DFT results

tetragonal SrV4O9 in #85, temperature: 600, mass of: Sr, mass: 300.0 / Boltzmann equation in r²SCAN+U, with Sr's mass set to 300 / mean phonon Γ/ω at 600 K (r2SCAN+U BTE, atomic mass of one species altered) 3.02 % / interband tunnelling share of the lattice thermal conductivity at 600 K (Boltzmann equation, r²SCAN+U, modified mass for one element) 21.69 % / 4ph share of the total scattering rate of heat-carrying phonons at 600 K (r2SCAN+U phonon BTE, mass substitution on one element) 11.5 % / phonon mean free path at 50% cumulative lattice thermal conductivity at 600 K (BTE, r2SCAN+U, one element's mass changed) 20.5 nm
Ta3GeC2 in P63/mmc / r2SCAN / heat of formation -0.55 eV per atom
orthorhombic NiRu3Al4 in #47 / isotropic Eliashberg theory in r²SCAN / Tc from the isotropic Eliashberg equations using r2SCAN with any SOC correction applied 0.0 K
tetragonal CaMgBi2 in #129 / r²SCAN+rVV10 / incompressibility 37 GPa
defect chalcopyrite HgGa2Se4 in #82 / DD-RSH-CAM with spin-orbit coupling / theoretical E_gap 2.08 eV [experiment: band gap 1.95 eV]
MnBe2 in P63/mmc, (11-22) surface / r2SCAN / E_surf 2.68 J m-2
orthorhombic Ba3Cu2O5 in #71 / HSE06 / phonon mean free path at 50% cumulative lattice thermal conductivity at 300 K (BTE, HSE06) 22.3 nm / 4-phonon scattering normalised by total scattering for heat-transporting modes at 300 K (phonon Boltzmann equation, HSE06 hybrid DFT) 5.1 %
orthorhombic HfZr7 in #71, (015) face / r2SCAN / work function Φ 3.64 eV